In the lab, Al (Fm-3m) at ambient pressure shows a volume of 16.41 Å³/atom (diffraction).
Task: estimate the EAM (force field) result for aluminium [Fm3̄m] (P = 5 GPa).
Answer: cell volume per atom 15.6 Å3/atom

In experiments on SrF2 (Fm-3m), the volume is 15.54 Å³/atom (diffraction).
Task: estimate the GGA-PBE result for cubic strontium difluoride [Fm3̄m].
Answer: cell volume per atom 16.9 Å3/atom

Task: estimate the SCAN result for AlB2-type NbB2 [P6/mmm].
Answer: cell volume per atom 9.2 Å3/atom

When SrMoO4 (I41/a) is measured, the volume is 14.59 Å³/atom (diffraction).
Q: What does PET-OMAD-S (machine-learned potential) give for scheelite-type strontium molybdate(VI) [I4₁/a]?
A: The cell volume per atom is 14.4 Å3/atom.

When TaIr3 (Pm-3m) is measured, the volume is 14.70 Å³/atom (diffraction).
Task: estimate the optB88-vdW result for L12 TaIr₃ [Pm3̄m].
Answer: cell volume per atom 15.1 Å3/atom

Task: estimate the SevenNet-l3i5 (machine-learned potential) result for the Pt-Cu compound Pt₂Cu [P3̄m1].
Answer: cell volume per atom 14.4 Å3/atom

Experimentally, MgS (Fm-3m) has a volume of 17.61 Å³/atom (diffraction).
Task: estimate the GGA-PBEsol result for MgS [F-43m].
Answer: cell volume per atom 22.5 Å3/atom

In the lab, CaSi (Cmcm) shows a volume of 24.22 Å³/atom (diffraction).
Q: What does PET-OMAD-S (machine-learned potential) give for CrB-type calcium monosilicide [Cmcm]?
A: The cell volume per atom is 23.0 Å3/atom.

Measurements on Rb2Se (Fm-3m) find a volume of 42.97 Å³/atom (diffraction).
Q: What does DFT-LDA give for antifluorite dirubidium selenide [Fm3̄m]?
A: The cell volume per atom is 39.3 Å3/atom.

Q: What does GGA-PBE give for D022 titanium trialuminide [I4/mmm] (uniaxial strain ε = +1% along [110])?
A: The cell volume per atom is 16.1 Å3/atom.

Task: estimate the r²SCAN result for the scandium titanium nitride ScTiN₂ [P4/nmm] (2/2 superlattice).
Answer: cell volume per atom 10.4 Å3/atom

Task: estimate the PET-MAD-S 1.6 (machine-learned potential) result for cubic gallium(III) antimonide.
Answer: cell volume per atom 28.9 Å3/atom